Crystal & Space group & Case & Functional & Remark & Result & measured \\
\hline
α-GeTe & R3m & -1% biaxial strain in the (11-20) plane & SevenNet-0 (machine-learned potential) & - & volume 28.0 A^3/atom & unstrained GeTe (Fm-3m): volume 27.16 Å³/atom (diffraction) \\
monoclinic SeS₂ & No. 5 & - & PBE+D3(BJ) & doubtful & CBM effective mass 0.84 m_e & - \\
Si & Pm-3m & - & LDA & - & volume 15.8 A^3/atom & Si (Fd-3m): volume 20.02 Å³/atom (diffraction) \\
orthorhombic ordered Si₀.₅Ge₀.₅ & No. 53 & - & B3PW91 & - & computed bandgap energy 1.47 eV & Si0.5Ge0.5 (alloy, amorphous): optical gap 1.43 eV (film, hydrogenated a-Si,Ge:H, about 50 at.% Ge, magnetron sputtered, Tauc plot) \\
orthorhombic Zr₂Sr₂O₃Te₃ & No. 47 & - & WC & doubtful: it includes the strain energy of another functional's geometry & ΔEf -1.75 eV/atom & - \\
rhombohedral AlGaO₃ & No. 148 & uniaxial [0001] strain of +2.4%, laterally clamped & HSE06@PBE & - & computed minimum vertical band gap 5.282 eV & AlGaO3 (alloy, R-3c): band gap 6.45 eV (film, XPS energy-loss onset) \\
Cs4BiTaCl12 & R-3m & +1% biaxial strain in the (0001) plane & PBE0@PBE & - & computed minimum vertical band gap 3.130 eV & - \\
trigonal AlGaNP & No. 156 & +1% isotropic strain within the (0001) plane & PBE & - & strain-induced change in total energy 2.088 meV atom⁻¹; ⟨σ∥⟩ (tension positive) 2.151 GPa & - \\